We ran PBEsol on tetragonal CoScZnZr (#99) and found that its magnetization M is 0.09 μB/atom.

When tetragonal CeGd2In3 (#123) is calculated with PBEsol, the magnetization M is 2.59 μB/atom.

We ran PBEsol on GdTe2 (P4/nmm) (+2% uniaxial strain along [001], other dimensions held) and found that its magnetization M is 2.30 μB/atom.

We ran r2SCAN on tetragonal CoCu3Ni4 (#123) and found that its magnetization M is 0.46 μB/atom.

We ran rMS-RPBEl on hexagonal Fe3SiW2 (#194) (up-up-down spin configuration) and found that its magnetization M is 0.16 μB/atom.

We ran HSE06 on cubic AuFe4Mo (#216) (remark: doubtful) and found that its magnetization M is 1.48 μB/atom.

When tetragonal Fe5Sn (#123) is calculated with LDA, the magnetization M is 2.00 μB/atom.

When tetragonal Br5CrCs2O (#107) is calculated with r²SCAN+rVV10, the magnetization M is 0.11 μB/atom.

We ran PBEsol+U on tetragonal Co2ErZr (#123) and found that its magnetization M is 0.98 μB/atom.

Measurements on unstrained Fe0.5Ni0.5 (alloy, Fm-3m) find a saturation moment per atom of 1.69 μB (experimental value quoted from Swartzendruber et al.). We ran r²SCAN+SOC on L10 FeNi ([001]–[110] shear strain: +4.5%) and found that its magnetization M is 1.72 μB/atom.

We ran OFR2 on tetragonal Fe3NbTa2 (#123) and found that its magnetization M is 0.46 μB/atom.

We ran r²SCAN+SOC on Mo2IrO6 (P-3m1) (remark: not the ground state) and found that its magnetization M is 0.43 μB/atom.

When BiFeO3 (perovskite) is measured, the saturation moment per atom is 0.01 μB (in a saturating field, 5 K, weak ferromagnetism of canted antiferromagnet, epitaxial film, SQUID magnetometry). We ran WC on alpha-BiFeO3 (+2% (11-20) biaxial strain, out-of-plane dimension fixed) and found that its magnetization M is 0.00 μB/atom.

We ran r2SCAN on wolframite-type MoNiO4 (#13) (parallel spin configuration) and found that its magnetization M is 0.33 μB/atom.

We ran LDA on orthorhombic Cu2Mn3Zn3 (#71) and found that its magnetization M is 1.21 μB/atom.

When orthorhombic NiPt2Zn (#47) (ferromagnetic (010) planes stacked antiferromagnetically) is calculated with PBEsol, the magnetization M is 0.00 μB/atom.